optB88-vdW predicts that Cl substituting for Se in KMo3Se3 (P63/m) (1 in 12) (remark: doubtful: it includes the strain energy of another functional's geometry) has a ΔE_sub of 0.34 eV.

DFT-PBEsol predicts that NaLiAl2O4 (C2221) has a heat of formation of -2.69 eV atom⁻¹.

DFT-r2SCAN gives a (001)-oriented surface of MnP-type nickel monosilicide (8.4 Å thin film) a work function φ of 4.59 eV. In experiments on NiSi (Pnma), the work function is 4.82 eV.

DFT-PBEsol predicts that F substituting for O in HfZrCO (R3m) (1 in 7) has a N(E) within ~0.4 eV of EF of 0.314 states/eV per atom.

DFT-PBEsol gives Sn8Ge4Pb3Si (P3m1, #156) a N(E) within ~0.4 eV of EF of 0.227 states/eV per atom and an energy relative to the composition-weighted average of Sn2GeSi and Sn2GePb in their P3m1 forms of -4.833 meV atom⁻¹.

DFT-r2SCAN gives potassium chromium disulfide (KCrS2) (R-3m, #166) a largest on-site spin moment of 3.097 μB. When it is measured, the ordered moment is 3.04 μB (for Cr, powder neutron diffraction).

DFT-PBEsol predicts that a (10-10)-cut slab of zirconium nitride (ZrN) (approximately 11 Å thick, with P on the outermost N sites) has an average nearest-neighbour interatomic distance of 2.313 angstrom, a separation of the outermost nuclei along the surface normal of 11.16 angstrom and a distance from a substituted site to the nearest host atom in the film of 2.601 angstrom.

AM05 gives a neutral vacancy on the tantalum sublattice (V(Ta)) (site 2 of 2) in Ta2YLaO8 (C2, #5) (supercell size: 24 atoms) a net magnetic moment of the simulation cell (spin only) of 1 μB and a largest on-site spin moment of 0.383 μB.

PET-MAD-S 1.6 (machine-learned potential) gives a (11-20)-oriented surface of Ga2InAs3 (P3m1, #156) (6.2 Å thin film) a surface energy σ of 0.65 J/m2.

DFT-HSE06 predicts that a (110)-oriented surface of ordered Mg0.5Zn0.5O (P4/mmm, #123) (8.6 Å thin film) has a conduction band minimum below the vacuum level of 2.85 eV.

r²SCAN+D3(BJ) gives a neutral vacancy on the tellurium sublattice (V(Te)) (site 4 of 5) in ordered Mg0.2Zn0.8Te (Cm, #8) (supercell size: 30 atoms) a computed widest band gap in the vicinity of the Fermi level of 1.851 eV and a computed energy separation between the highest filled and lowest empty states of 1.851 eV.

DFT-HSE06 gives Ga9In3Te2SeS9 (P31m, #157) a computed widest band gap in the vicinity of the Fermi level of 1.757 eV and a computed energy separation between the highest filled and lowest empty states of 1.757 eV.

DFT-PBE predicts that a (110)-oriented surface of PbGe (F-43m, #216) (13.7 Å thin film) has a surface energy σ of 0.51 J/m2.

DFT-r2SCAN predicts that the (110) surface of TiTaGe2Si2 (F222) (4.2 Å film) has an average nearest-neighbour interatomic distance of 2.561 angstrom, an extent of the slab's atomic coordinates along the surface normal of 3.079 angstrom and a shortest interatomic distance d_min of 2.521 angstrom.

DFT-PBEsol predicts that Hf2NbC3 (Immm) has an atomic volume of 11.8 Å³/atom.

rev-vdW-DF2 gives a nanosheet of rhombohedral molybdenum disulfide (thickness 1 layer) a conduction band minimum below the vacuum level of 4.34 eV. Measurements on MoS2 (P63/mmc) find an electron affinity of 4 eV.

rigid-ion Morse (force field) predicts that SnGeSi6O16 (C2/m, #12) has a shear sound speed (polycrystalline) of 5.360 km s⁻¹ and a Debye temperature from elastic wave velocities of 860.1 K.

DFT-r2SCAN predicts that a (001)-oriented surface of PdHfSi (Pnma, #62) (3.8 Å thin film) has a work function φ of 3.56 eV.

DFT-PBEsol predicts that a (110)-oriented surface of IrRu (P4/mmm, #123) (5.7 Å thin film) has a N(E) within ~0.2 eV of EF of 1.369 states/eV per atom.

PET-OMat-S (machine-learned potential) predicts that a neutral vacancy on the calcium sublattice (V(Ca)) in MgCaO4 (P21/c, #14) (24 atoms per supercell, pure elements as reference) has a formation enthalpy of 7.76 eV.

rev-vdW-DF2 gives a nanosheet of scacchite (manganese(II) chloride) (thickness 1 layer) (remark: not the ground state) a valence band maximum below the vacuum level of 6.42 eV.

DFT-HSE06 predicts that magnesium oxide (MgO) (I4/mmm, #139) (at a (001) biaxial strain of +0.8%) has a computed widest band gap in the vicinity of the Fermi level of 6.028 eV and a computed energy separation between the highest filled and lowest empty states of 6.028 eV. In the lab, unstrained MgO (Fm-3m) shows a band gap of 7.8 eV.

DFT-PBE predicts that a (11-20)-oriented surface of Sn2CuLi (P-3m1, #164) (6.4 Å thin film) has an average nearest-neighbour interatomic distance of 2.660 angstrom, an extent of the slab's atomic coordinates along the surface normal of 4.530 angstrom and a shortest interatomic distance d_min of 2.615 angstrom.

DFT-PBEsol gives a neutral vacancy on the phosphorus sublattice (V(P)) in CuSrP (P63/mmc, #194) (24 atoms per supercell, pure elements as reference) a formation enthalpy of 3.67 eV.